Calculated properties

[DFT-HSE06] ordered PbSe₀.₅S₀.₅ (#166): calculated minimum direct band gap = 0.76 eV; vs experimental value: PbSe0.5S0.5 (alloy, Fm-3m): band gap = 0.33 eV (300 K)